Computed values

* ZnSiN2 (P3m1), shear strain of +1.5% between the [11-20] and [1-100] directions: PBE0@PBE calculated min. direct gap 2.690 eV
* ZnSiO3 (R32), +2% biaxial strain in the (0001) plane: GW (G₀W₀@PBE) calculated min. direct gap 5.612 eV
* MgInAlO4 (R3m): r2SCAN0 calculated min. direct gap 5.657 eV
* LuTlTe2 (I4/mcm): HSE06@PBE calculated min. direct gap 1.503 eV
* Ga4B3P7 (Cm), uniaxial strain ∥ [001]: -1.5%: HSE06@PBE calculated min. direct gap 1.464 eV
* ordered WS1.25Se0.75 (Cm), Cm ordered phase, 45% dissimilar pairs: LDA calculated min. direct gap 1.026 eV
* tetragonal BiOI (P4/nmm): PBE+D3 calculated min. direct gap 1.860 eV [experimental value: smallest direct gap 1.94 eV (298 K, optical absorption)]
* rocksalt MgO, under biaxial strain of +2.4% in the (001) plane, other dimensions fixed: LDA calculated min. direct gap 4.362 eV [experimental value: unstrained MgO (magnesia, Fm-3m): band gap 7.8 eV]
* zincblende CdS: GW (G₀W₀@LDA) calculated min. direct gap 2.080 eV [experimental value: band gap 2.4 eV (zincblende, 300 K, direct)]
* ordered Si0.5Sn0.5 (P63mc), biaxial ε∥ = -0.5%, (0001) plane: TPSS calculated min. direct gap 0.273 eV
* ZnSiS3 (Cc), +3% [001] uniaxial strain, lateral dimensions fixed: PBEsol+D3(BJ) calculated min. direct gap 2.658 eV
* La2Cl3Br3 (Pm), +3.6% shear strain between [010] and [001]: PBE calculated min. direct gap 3.191 eV
* polar orthorhombic ZrO2, biaxial ε∥ = -0.5%, (001) plane: HSE06@PBE calculated min. direct gap 6.046 eV [experimental value: unstrained ZrO2 (monoclinic, P21/c): smallest direct gap 5.3 eV (electron energy loss spectroscopy)]
* ordered Mg0.5Hg0.5Se (P-4m2), in the unit cell of CdHgSe2: PBEsol+D3(BJ) calculated min. direct gap 0.503 eV
* ScGa3Al2N6 (P3m1), at p = 8 GPa: HSE03 calculated min. direct gap 3.807 eV
* β-Si3N4 (P63/m), started as P63: HSE06 calculated min. direct gap 5.935 eV [experimental value: Si3N4 (Fd-3m): band gap 5.05 eV]